Computed values

With HSE06, we obtain for monoclinic MnTe5 in P2/m a volume of 31.3 Å³/atom.
Calculations on trigonal Cl2HK3 in P-3m1 with r2SCAN+rVV10 yield a volume of 27.9 Å³/atom.
With r²SCAN, we obtain for tetragonal AgCuPt2 in P4mm a volume of 14.8 Å³/atom.
Calculations on tetragonal Ga2PdV in P4/mmm with HSE06 yield a volume of 14.1 Å³/atom.
Calculations on C3S2 in Cmce (at 2 GPa) with HSE06+D3 yield a volume of 18.8 Å³/atom.
With HSE06, we obtain for tetragonal Al6Co3NiTi2 in I4mm (at a pressure of 1.5 GPa) a volume of 12.7 Å³/atom.
With WC, we obtain for orthorhombic Si3Sn in Pmmn (under uniaxial strain of -4.5% in the [010] direction) a volume of 23.0 Å³/atom.
Calculations on B1 lanthanum monosulphide with SevenNet-0 (machine-learned potential) yield a volume of 25.4 Å³/atom. As measured, it has a volume of 24.24 Å³/atom (diffraction).